Calculated properties

| Crystal | Symmetry | System | Theory | Remark | Result | measured |
|---|---|---|---|---|---|---|
| VPbS2 | P63/mmc | -2% biaxial strain in the (11-20) plane | DFT-PBEsol | - | strain energy 10.23 meV/atom; average in-plane normal stress (+ tensile, − compressive) -4.320 GPa | - |
| GeSi<sub>3</sub>C<sub>6</sub> | Cm, No. 8 | (001) in-plane biaxial strain of -2% | DFT-PBE | - | unit cell dimension a 16.56 Å; b lattice parameter 2.765 Å; c-axis length 4.330 Å; mass density 3.951 g/cm³; nearest-neighbor distance averaged over all atoms 1.707 Å; minimum first-shell coordination distance d<sub>min</sub> of Ge 2.155 Å | - |
| Cs<sub>2</sub>GeCl<sub>6</sub> (cesium hexachlorogermanate) | Fm-3m, No. 225 | biaxially strained by -2.25% in the (001) plane, cell otherwise fixed | DFT-PBEsol | - | static dielectric constant ε<sub>0</sub> 5.5 | - |
| B1 barium sulfide | - | - | DFT (r2SCAN) | - | m.p. 2373 K | melting point = 2500 K |
| ScGaN2 | P3m1 | - | DFT-PBEsol | - | calculated lowest direct bandgap 2.146 eV | - |
| NbNBr | Pmn2<sub>1</sub>, No. 31 | +0.5% axial strain in the [100] direction | DFT (r2SCAN) | - | electronic density of states near the Fermi level (within about 0.2 eV) 0.423 states/eV per atom | - |
| Al<sub>2</sub>MoO<sub>6</sub> | P4<sub>2</sub>/mnm, No. 136 | - | DFT-PBE | - | formation energy from the elements -2.46 eV atom⁻¹ | - |
| In<sub>3</sub>BAs<sub>4</sub> | Pm, No. 6 | - | DFT (LDA) | - | volume 23.5 Å3/atom | - |
| K<sub>2</sub>SbNbO<sub>6</sub> | Pmm2, No. 25 | biaxially strained by -3% in the (100) plane, cell otherwise fixed | DFT (LDA) | - | electron band mass 0.25 m₀ | - |
| In7GaP4As4 | Pmm2 | -0.8% biaxial strain in the (001) plane | DFT-PBE | - | unit cell dimension a 8.433 Å; b lattice parameter 8.459 Å; c-axis length 6.065 Å; mass density 4.978 g/cm³; nearest-neighbor distance averaged over all atoms 2.552 Å; minimum first-shell coordination distance d<sub>min</sub> of As 2.503 Å | - |
| Cu<sub>4</sub>InGa<sub>3</sub>O<sub>8</sub> | P-3m1, No. 164 | - | DFT (LDA) | - | volume 11.4 Å3/atom | - |
| SrWO<sub>3</sub> | Pm-3m, No. 221 | using the BaWO<sub>3</sub> cell parameters | DFT (r2SCAN) | - | ν<sub>VRH</sub> 0.311; polycrystalline P-wave velocity 5.839 km s⁻¹; speed of sound (shear waves, polycrystal) 3.060 km s⁻¹; elastic Debye temperature θ<sub>D</sub> 430.2 K | - |
| K<sub>4</sub>CdP<sub>2</sub> | R-3m, No. 166 | using the K<sub>4</sub>ZnP<sub>2</sub> cell parameters | DFT-PBEsol | without LO-TO splitting | highest-frequency Γ mode without LO–TO splitting 366 cm^-1 | unstrained K4CdP2 (R-3m): highest zone-centre phonon = 355 cm⁻¹ (powder, far-infrared absorption) |
| VN (vanadium nitride) | P6<sub>3</sub>/mmc, No. 194 | biaxially strained by +1.5% in the (0001) plane, cell otherwise fixed | PET-OMat-S (machine-learned potential) | - | strain energy 9.004 meV/atom; average in-plane normal stress (+ tensile, − compressive) 10.70 GPa | - |
| LiAg<sub>2</sub> | Fd-3m, No. 227 | - | r2SCAN+D4 | doubtful: it includes the strain energy of another functional's geometry | formation energy from the elements -0.02 eV atom⁻¹ | - |
| Ta<sub>3</sub>W<sub>2</sub>Ru<sub>5</sub> | P4/mmm, No. 123 | - | DFT-PBEsol | - | volume 15.1 Å3/atom | - |